* orthorhombic La2AgAuIn4 intermetallic [Amm2, No. 38]: GGA-PBEsol (remark: without LO-TO splitting) highest phonon wavenumber at q = 0 (without LO–TO splitting) 162 cm⁻¹
* Ba3As2S8 [P-3m1], +0.75% biaxial strain in the (0001) plane: DFT-LDA electron effective mass m* 0.40 m_e
* tetragonal strontium hafnium titanium oxide (Sr2HfTiO6) [P4mm, No. 99]: MACE-MPA-0 (machine-learned potential) min. optical phonon freq. at Γ (imag. as negative) -196.4 cm⁻¹
* orthorhombic Pb5Ge2Sn3 [Imm2, No. 44]: HSE calculated band gap 0.00 eV
* trigonal Cu7Ag2 intermetallic [P-31m, No. 162]: EAM (force field) isotropic shear modulus μ (Hill approximation) 18.02 GPa, Young's modulus (Voigt–Reuss–Hill average) 51.27 GPa, c11 147.4 GPa, c12 94.42 GPa, c13 85.18 GPa, c33 170.7 GPa
* monoclinic lead tin oxide (PbSnO3) [C2/m, No. 12], +0.75% (001) biaxial strain: DFT-LDA (remark: doubtful: the k-points may have missed a band edge, or a crossing of bands) calculated band gap 1.89 eV [measured: unstrained PbSnO3 (Fd-3m): band gap = 2.8 eV (powder, UV-vis diffuse reflectance)]
* CsCl-type InLa [Pm-3m, No. 221], lattice fixed to that of MgLa: GGA-PBEsol c44 39.51 GPa, isotropic Poisson ratio (VRH) 0.325, polycrystalline longitudinal sound velocity 3.363 km/s, v_t (polycrystal) 1.713 km/s, Debye temperature from elastic constants 184.2 K
* rhombohedral FePd intermetallic [R-3m, No. 166]: EAM (force field) B_0 172 GPa
* WMnFeZn [F-43m]: GGA-PBEsol B_0 258 GPa
* tetragonal Ag2NiAu intermetallic [P4/mmm, No. 123], pressure: 1.5 GPa: GGA-PBEsol average electron speed at the Fermi level 4.662 10⁵ m/s
* monoclinic Mg2HgZnSe3S [Cm, No. 8], pressure: 4.5 GPa: GGA-PBEsol harmonic mean of the directional hole effective masses 0.326 m_e
* monoclinic W4SeTe7 [Pm, No. 6], uniaxial [100] strain of +2.4%: r²SCAN+rVV10 electron effective mass m* 0.48 m_e
* trigonal InAl3N3Sb [P3m1, No. 156]: r²SCAN+rVV10 ρ_calc 5.023 g/cm^3, mean nearest-neighbour distance 2.042 angstrom, a-axis length 3.119 angstrom, lattice parameter c 14.11 angstrom, mean first-shell distance at the In site 2.269 angstrom
* TiMo3Se5Te3 [Cm], +2.25% biaxial strain in the (100) plane: rev-vdW-DF2 volume per atom 23.3 Å³ per atom
* monoclinic Ca2In3Cu2 intermetallic [C2/m, No. 12]: PET-OMat-S (machine-learned potential) volume per atom 23.0 Å³ per atom
* monoclinic Ga2Al2N3P [Cm, No. 8], uniaxial [001] strain of -1%: r²SCAN a-axis length 12.28 angstrom, lattice constant b 3.328 angstrom, lattice parameter c 5.680 angstrom, ρ_calc 4.282 g/cm^3, mean nearest-neighbour distance 1.977 angstrom, minimum distance from N to its nearest neighbors 1.920 angstrom